Calculated properties

## FeSc3O6 [R3]
r2SCAN+U results
V/N: 11.3 Å³/atom

## K3Ni2SbO6 [C2/m]
r2SCAN+rVV10 results
calculated density: 4.98 g/cm³
energy relative to competing phases: -2 meV per atom
cohesive energy of the solid: 4.30 eV atom⁻¹

## TiSnWO7 [P21/c]
r2SCAN+rVV10 results
formation energy per atom: -2.52 eV atom⁻¹

## Au5Ge3F [C2/m]
DFT (r2SCAN) results
total magnetic moment per atom: 0.00 μB/atom

## Sc2O3 [R-3c]
hybrid DFT (HSE06) results
V/N: 11.6 Å³/atom
lab value: Sc2O3 (Ia-3): volume = 11.80 Å³/atom (diffraction)

## LaNbV2Se5 [P21]
r2SCAN+rVV10 results
formation energy per atom: -1.38 eV atom⁻¹

## Ti3V10O16 [R-3m]
r2SCAN+U results
calculated density: 4.84 g/cm³
energy relative to competing phases: 4 meV per atom

## BaCdInBi2 [P63/mmc]
r2SCAN+rVV10 results
total magnetic moment per atom: 0.00 μB/atom

## NiTi7N8 (100) [Fm-3m]
DFT (r2SCAN) results
surface energy: 1.32 J/m2

## HfW2O5 [Cmcm]
r2SCAN+U results
theoretical band gap Eg: 2.23 eV

## La4BiO4I (201) [Cmmm]
DFT (r2SCAN) results
surface energy: 0.79 J/m2

## SrGe4 (10-14) [R-3m]
DFT (r2SCAN) results
surface energy: 0.42 J/m2

## BPO4 [P42/m]
r2SCAN+rVV10 results
total magnetic moment per atom: 0.00 μB/atom

## TaNb4Fe4P4 [I4/m], (001) surface
DFT (r2SCAN) results
work function Φ: 4.17 eV

## NaBaHgSb (201) [P4/nmm]
DFT (r2SCAN) results
surface energy: 0.41 J/m2

## La2NbAg [Fm-3m]
DFT (r2SCAN) results
formation energy per atom: 0.23 eV atom⁻¹